First-principles data

With DFT-PBE, we obtain for the neutral O vacancy (VO) (next to 2 Hf and 1 Ti) in ordered Hf₀.₅Ti₀.₅O₂ [P2₁2₁2, no. 18] (24-atom cell, from the pure elements) (remark: doubtful: it includes the strain energy of another functional's geometry) an E_f of 6.01 eV.

In experiments on the (111) surface of Cu2O (Pn-3m), the ionisation energy is 5.78 eV ((111) face, 90 K, 6 eV laser photoemission). With DFT-PBEsol, we obtain for cuprite Cu₂O(111) (7.3 Å film) an ionization potential (IP) of 4.89 eV.

Calculations on ordered Mg₀.₂₅Cd₀.₂₅Zn₀.₅S [R3m, no. 160] with PET-OMAD-S (machine-learned potential) yield a Voigt–Reuss–Hill shear modulus of 23.13 GPa, an E_VRH of 62.04 GPa, a second-order elastic constant C11 of 96.82 GPa, a second-order elastic constant C12 of 49.66 GPa, a second-order elastic constant C13 of 44.87 GPa and a second-order elastic constant C33 of 115.5 GPa.

Calculations on CaC2-type LaC₂(001) (13.1 Å film) with PBE+D3 yield a mean density of states in a window of roughly ±0.2 eV centred on EF of 0.348 states/eV per atom.

With DFT-PBE, we obtain for ordered Rb₀.₅Na₀.₅Ta₂O₆ [F4̄3m, no. 216] a mean density of states in a window of roughly ±0.4 eV centred on EF of 0.553 states/eV per atom.

Calculations on MgZnIn4S8 [F-43m] with DFT-HSE06 yield a theoretical bandgap energy of 2.38 eV.

Calculations on B1 KF(001) (8.1 Å film) with DFT-PBE yield a conduction band minimum below the vacuum level of 0.86 eV.

With DFT-HSE06, we obtain for BiCuSeO(100) [P4/nmm, no. 129] (7.7 Å film) a conduction band minimum below the vacuum level of 3.41 eV.

Calculations on a 2D form of VCrBr₆ with PET-OMat-S (machine-learned potential) yield an E_f of -1.01 eV per atom.

Calculations on the (010) surface of lautite (CuAsS) (7.7 Å film) with PBE+D3(BJ) yield a theoretical bandgap energy of 0.00 eV.

With Stillinger-Weber (force field), we obtain for ordered CdS₀.₂Se₀.₄Te₀.₄ [R3m, no. 160] an atomic volume of 29.5 Å³ per atom.

Calculations on a 2D form of ordered WS₁.₅Se₀.₅ [Cm, no. 8] (3 layers) with DFT-PBE yield a directional harmonic mean hole mass ⟨1/mh*⟩⁻¹ of 0.875 m₀.

With HSE06@PBE, we obtain for a (001) film of MgSiO3 (about 7 Å thick, with S for the outermost O) a theoretical bandgap energy of 2.87 eV.

Calculations on AlBNP(010) [Cm, no. 8] (7.7 Å film) with PBE+D3(BJ) (remark: doubtful: it includes the strain energy of another functional's geometry) yield a surface energy σ of 0.98 J m⁻².

Calculations on ordered MgHfZr₀.₅Ti₀.₅O₅ [Cm, no. 8] with DFT-PBE (remark: doubtful: it includes the strain energy of another functional's geometry) yield a ΔE_mix vs. Amm2 MgHfTiO₅ and Amm2 MgHfZrO₅ of 3.234 meV per atom.

Calculations on CsTlSnF6 [P3m1] with DFT (LDA) (remark: doubtful: it includes the strain energy of another functional's geometry) yield a ΔE_mix vs. P3̄m1 Tl₂SnF₆ and P3̄m1 Cs₂SnF₆ of 15.46 meV per atom.

Calculations on CaLa₅ [C2/m, no. 12] with DFT-PBE yield a cell parameter a of 19.59 angstrom, a b-axis length of 3.753 angstrom, a c of 6.556 angstrom, a calculated density of 5.367 g/cm3, an average nearest-neighbor distance of 3.703 angstrom and a β angle of the conventional unit cell of 109.4 deg.

Calculations on Li₃TlTe₃ [Pm3̄m, no. 221] with DFT-r2SCAN yield a bulk modulus K of 29 GPa.

With DFT-PBEsol, we obtain for TiNbSi₄ [Amm2, no. 38] a cell parameter a of 3.580 angstrom, a b-axis length of 3.528 angstrom, a c of 13.59 angstrom, a calculated density of 4.895 g/cm3, an average nearest-neighbor distance of 2.505 angstrom and a min. internuclear distance of 2.412 angstrom.

Calculations on ordered Sn₀.₅Si₀.₅S₀.₂₅Se₁.₇₅ [P1, no. 1] with DFT-r2SCAN yield an atomic volume of 29.1 Å³ per atom.

With MACE-MPA-0 (machine-learned potential), we obtain for ordered Li₄Si₀.₅Ge₀.₅O₄ [Amm2, no. 38] an atomic volume of 9.8 Å³ per atom.

With r2SCAN+D3(BJ)-ATM, we obtain for W₂MoSiGe₅ [C2, no. 5] an atomic volume of 14.6 Å³ per atom.

With rigid-ion Morse (force field), we obtain for MgZnAl4O8 [F-43m] an atomic volume of 9.4 Å³ per atom.

Calculations on AgInSe₂(100) [P4/nmm, no. 129] (5.9 Å film) with DFT-PBEsol yield a work function φ of 4.78 eV.